[r2SCAN] H3 Mn2 Na1 O1 (No. 119): volume per atom = 10.9 Å³ per atom
[PBE] rubidium polyphosphate (RbPO3) (No. 14): volume per atom = 17.6 Å³ per atom; vs lab value: volume = 16.50 Å³/atom (diffraction)